How well do first-principles methods describe Ca2PbO4 (Pbam)?

Band gap: calculated: PBE0@PBE 3.42 eV; mBJ 2.52 eV; LDA 1.50 eV; GW (G₀W₀@r2SCAN) 3.13 eV; HSE06 2.75 eV; PBE+D3(BJ) 1.61 eV; BLYP 1.60 eV; PBE 1.49 eV; r2SCAN 1.96 eV; an optimally tuned hybrid with spin-orbit coupling 3.23 eV; PBEsol 1.54 eV; TPSS 1.68 eV; MS2 1.70 eV; DD-r2SCANH with spin-orbit coupling 3.58 eV | expt.: 2.94 eV (orthorhombic, powder)
Volume: calculated: HSE06 13.75 Å³/atom; MACE-MPA-0 (machine-learned potential) 14.31 Å³/atom; r2SCAN 13.8 Å³/atom; r2SCAN+rVV10 13.65 Å³/atom; PBE+D3 14.16 Å³/atom; RPBE 14.95 Å³/atom; PET-OMAD-S (machine-learned potential) 13.68 Å³/atom; PBE 14.26 Å³/atom; SevenNet-0 (machine-learned potential) 14.31 Å³/atom; PBEsol 13.72 Å³/atom; r2SCAN+D3(BJ) 13.74 Å³/atom | expt.: 13.73 Å³/atom (diffraction)